[optB86b-vdW] LaNi12B6 in Cmc21, no. 36: Ni spin moment = 0.00 μ_B
[MS2] calcite-type nickelous carbonate: Ni spin moment = 1.66 μ_B; vs expt.: ordered moment = 1.9 μB (for Ni, at 4.5 K, by neutron diffraction, on a powder)
[r2SCAN meta-GGA] rutile NiF2 in P42/mnm: Ni spin moment = 1.71 μ_B; vs expt.: ordered moment = 2 μB (tetragonal, for Ni, 23 K)
[HSEsol] pyrite-type nickel disulphide in Pa-3, no. 205: Ni spin moment = 1.46 μ_B; vs expt.: ordered moment = 1.17 μB (for Ni)